Simulation summary

With SevenNet-l3i5 (machine-learned potential), we obtain for TaRuCo2 (#123) (remark: without LO-TO splitting) a highest zone-center phonon frequency of 222 cm-1.
Calculations on L21 TiCu2Al (at 8 GPa) with PET-OMAD-S (machine-learned potential) (remark: without LO-TO splitting) yield a highest zone-center phonon frequency of 312 cm-1.
With DFT-LDA, we obtain for NaYSe2 (#166) (remark: without LO-TO splitting) a highest zone-center phonon frequency of 221 cm-1.
In experiments on Sc (P63/mmc), the highest zone-centre phonon is 230.5 cm⁻¹ (inelastic neutron scattering). Calculations on hcp Sc (P63/mmc) with DFT (PBEsol) (remark: without LO-TO splitting) yield a highest zone-center phonon frequency of 236 cm-1.